Calculated properties

1. rock-salt BaS, external pressure of 1 GPa: LDA B_0 56 GPa [lab value: BaS (Fm-3m) at ambient pressure: bulk modulus = 55.1 GPa (diamond-anvil powder XRD)]
2. NaGe2 in P-3m1, on the lattice of SrGe2: PBEsol average nearest-neighbor distance 2.740 Å, average distance from the Na site to its 6 nearest neighbors 3.173 Å
3. AlB2-type ZrB2: r2SCAN D(E) averaged from about 0.2 eV below to about 0.2 eV above E_F 0.096 states/eV per atom, directionally averaged bare plasma frequency 4.513 eV, in-plane Drude plasma frequency 4.565 eV, intraband plasma energy for polarisation parallel to the c axis 4.406 eV, orientation-averaged ρλ product 23.12 10⁻¹⁶ Ω m², ρ_0λ within the basal plane 22.52 10⁻¹⁶ Ω m²
4. PdTe2 in P-3m1: PBEsol D(E) averaged from about 0.2 eV below to about 0.2 eV above E_F 0.479 states/eV per atom, ⟨v_F⟩ 6.661 10⁵ m/s, directionally averaged bare plasma frequency 5.774 eV, in-plane Drude plasma frequency 5.973 eV, intraband plasma energy for polarisation parallel to the c axis 5.353 eV, orientation-averaged ρλ product 12.49 10⁻¹⁶ Ω m² [lab value: plasma energy = 4.5 eV (roughly, in the basal plane, at a low temperature, from the optical conductivity's spectral weight, on a single crystal)]
5. TaW2N3 in P-62m: PBEsol c44 150.9 GPa, directionally averaged bare plasma frequency 6.382 eV, in-plane Drude plasma frequency 6.303 eV, intraband plasma energy for polarisation parallel to the c axis 6.536 eV, orientation-averaged ρλ product 7.558 10⁻¹⁶ Ω m², ρ_0λ within the basal plane 7.770 10⁻¹⁶ Ω m²
6. TaNb in P4/nmm, constrained to the TaMo lattice: LDA D(E) averaged from about 0.2 eV below to about 0.2 eV above E_F 1.255 states/eV per atom, ⟨v_F⟩ 5.465 10⁵ m/s
7. alpha-NiS in P6_3/mmc: PBEsol ρ_ph(300 K) in the ab plane 52.30 micro-ohm cm, c-axis resistivity due to electron-phonon scattering at 300 K 28.34 micro-ohm cm, EPC constant λ 0.768, electron mean free path (EMFP) at 300 K 3.082 nm
8. zircon-type HfSiO4: PBEsol calculated smallest direct gap 5.761 eV
9. MgZn2S2Te in P3m1, constrained to the CdZn2S2Te lattice: HSE06 calculated smallest direct gap 1.438 eV
10. GaBP2 in P3m1, -2% (0001) biaxial strain: PBEsol volume 15.0 Å³ per atom
11. body-centered cubic K, external pressure of 2 GPa: r²SCAN+rVV10 volume 54.5 Å³ per atom [lab value: K (Im-3m) at ambient pressure: volume = 75.62 Å³/atom (diffraction)]
12. Cu3VSe4 in P-43m: r2SCAN harmonic mean of the directional hole effective masses 0.608 m₀